Simulation summary

- C6SiTi5 in P31m, No. 157, on the lattice of Sn5SiC6: revTPSS computed E_gap 1.04 eV
- YPdBi in F-43m, on the lattice of YNiBi: DFT (r2SCAN) ν (Hill average) 0.323, polycrystalline longitudinal sound velocity 4.619 km/s, polycrystalline transverse sound velocity 2.360 km/s, Debye characteristic temperature from elastic data 279.4 K
- Cu7NaO4 in C2/m, No. 12: DFT (PBEsol) average electron effective mass 1.76 m₀
- SiO2 (silica) in Pna21, No. 33: DFT (PBEsol) (remark: doubtful) b 7.068 Å
- AsGa6Sb5 in Cm, No. 8: PET-MAD-S 1.6 (machine-learned potential) ΔE_f -0.26 eV atom⁻¹
- Mg2H2O3, sheet, +0.75% biaxial strain in its plane: DFT (PBE) energy relative to the unstrained structure 0.704 meV per atom, average in-plane stress (tensile positive) 1.314 N/m
- NiAl4 in C2/m, at 5 GPa: DFT-LDA average volume per atom 13.6 Å3/atom
- S3SiZn in Cc, No. 9, +1.5% uniaxial strain along [001]: SevenNet-l3i5 (machine-learned potential) average volume per atom 21.9 Å3/atom
- SnGe in P63mc: DFT (r2SCAN) softest optical mode frequency at q = 0 (negative if unstable) 41.30 cm⁻¹
- In2LiY2Zn in P-6m2, No. 187: PET-OMat-S (machine-learned potential) single-crystal elastic constant C44 32.36 GPa, ν (Hill average) 0.265, polycrystalline longitudinal sound velocity 4.007 km/s, polycrystalline transverse sound velocity 2.266 km/s, Debye characteristic temperature from elastic data 262.6 K
- HfZrO4 (HZO) in P4/mmm, No. 123: HSE06@PBE computed E_gap 5.22 eV
- Cl4Cs3Rb in Cmmm, No. 65, +2% uniaxial strain along [010]: HSE06@PBE computed direct gap E_g,dir 6.152 eV
- GeMg4N8Si2Sn in P1, No. 1: DFT (PBEsol) average volume per atom 11.7 Å3/atom
- Mo2S3Se, sheet: DFT-LDA (remark: doubtful) E_vac − E_CBM 4.02 eV
- Sc2YBAs4 in Pmmm, at 5 GPa: DFT (PBE) average volume per atom 19.0 Å3/atom
- AlAs5Ga6P2 in R3m, No. 160: SCAN (remark: doubtful: the cell isn't fully relaxed) average volume per atom 22.0 Å3/atom
- TaTiSe4 in P-3m1: DFT-LDA average DOS within approximately ±0.4 eV of the Fermi level 0.593 states/eV per atom
- BiMg3Sb in P3m1, No. 156, -0.8% biaxial strain in the (0001) plane: DFT (PBEsol) out-of-plane strain ε_⊥ for the (0001) orientation 0.476 %
- MgPdTe4 in P21/c, +0.5% biaxial strain in the (010) plane: DFT (PBE) average volume per atom 28.6 Å3/atom
- PdTe2 (palladium ditelluride) in Pa-3, No. 205: DFT (PBE) D_calc 8.022 g/cm³, ⟨d_NN⟩ 2.767 Å, lattice parameter along the a axis 6.690 Å, mean Te-site bond distance (CN = 4) 2.820 Å; vs experiment: PdTe2 (CdI2 type, P-3m1): density 8.29 g/cm³ (polycrystal)
- BrCa2Cl5Cs2 in Cmmm, No. 65: rev-vdW-DF2 (remark: doubtful) hole eff. mass (directional harmonic avg.) 1.759 m₀
- Al5GaP3Sb3 in Cm, No. 8: PET-OMat-S (machine-learned potential) softest optical mode frequency at q = 0 (negative if unstable) 36.86 cm⁻¹
- Pt2Te3 in R-3m, No. 166, +1.2% uniaxial strain along [0001]: PBE+D3(BJ) lattice parameter along the a axis 4.008 Å, c-axis length 50.56 Å, D_calc 10.95 g/cm³, ⟨d_NN⟩ 2.663 Å, shortest Pt nearest-neighbour distance 2.618 Å, longest Pt–X distance (X = first-shell neighbor) 2.732 Å; vs experiment: unstrained Pt2Te3 (R-3m): a = 4.003, c = 50.89 Å (diffraction)
- Pd4GeSi in Pmn21: SevenNet-0 (machine-learned potential) (remark: without LO-TO splitting) top zone-centre optical mode 310 cm⁻¹